We ran HSE06@PBE on a sheet of Al2SeS (P3m1) (2 layers) and found that its calculated smallest direct gap is 3.330 eV.

When a (100)-oriented film of InGaO3 (slab thickness of about 13 Å, surface indexed in the ordered cell) is calculated with HSE06@PBE, the calculated smallest direct gap is 3.406 eV.

When the (0001) surface plane of low quartz (silicon(IV) oxide) (film 11.0 angstroms in thickness) is calculated with optB88-vdW, the calculated smallest direct gap is 3.732 eV. Experiment gives bulk SiO2 (P42/mnm) an optical gap of 8.75 eV (single crystal, 290 K, optical absorption threshold).

We ran PBEsol on the (010) surface plane of SnGe4Te5 (Cm) (film 6.3 angstroms in thickness) (remark: doubtful: the cell's symmetry or starting geometry may have kept it from a lower structure) and found that its calculated smallest direct gap is 0.412 eV.